Formula  Symmetry  System  observed  Method  Remark  Result
Ni3 Ti1  Pm3̄m, No. 221  keeping the TiPt₃ lattice  -  DFT (PBEsol)  -  ⟨d_NN⟩ 2.756 Å; avg. NN distance at the Ni site (12 neighbors) 2.756 Å
Co1 Sb2  Pnnm, No. 58  -  -  DFT (PBE)  -  density of states within about 0.2 eV of the Fermi energy 0.338 states/eV per atom
Lu1 O6 Pb2 V1  P4/mmm, No. 123  -  -  AM05  -  density of states within about 0.2 eV of the Fermi energy 0.156 states/eV per atom
ordered Mg₀.₅Cd₀.₂₅Zn₀.₂₅O  Pm, No. 6  -  -  DFT (PBE)  doubtful: it includes the strain energy of another functional's geometry  enthalpy of formation -1.89 eV/atom
Mg4Fe2O7  Cmce  -  -  PBE+U  -  enthalpy of formation -2.33 eV/atom
As1 Ga3 P2  P3m1, No. 156  -  -  PBE+D3  -  effective mass of electrons 0.07 m_0
CrFePtNi  Pmm2  -0.75% biaxial strain in the (100) plane  -  MACE-MPA-0 (machine-learned potential)  -  E_strain 1.488 meV per atom; mean in-plane normal stress in the tension-positive convention -2.492 GPa
Hg2SSe  Cm  -  -  PET-OMAD-S (machine-learned potential)  -  volume per atom 27.0 Å^3/atom
α-Sn  -  -  volume = 34.19 Å³/atom (diffraction)  MACE-MPA-0 (machine-learned potential)  -  volume per atom 35.8 Å^3/atom
Al1 B1 N1 P1  P6̄m2, No. 187  biaxial ε_∥ = -1.6%, (0001) plane  -  PBE+D3(BJ)  doubtful  orientationally averaged electronic relative permittivity ε_r,∞ 11.46
C1 Sn1  Pnnm, No. 58  -  -  DFT (PBEsol)  -  mass density 6.728 g/cm^3; ⟨d_NN⟩ 1.862 Å; lattice constant a 5.858 Å; b 6.245 Å; length of lattice vector c 3.528 Å; avg. NN distance at the Sn site (3 neighbors) 2.226 Å
La2 Mg1 S4  Fd3̄m, No. 227  at a pressure of 4.5 GPa  -  DFT (PBEsol)  -  volume per atom 25.6 Å^3/atom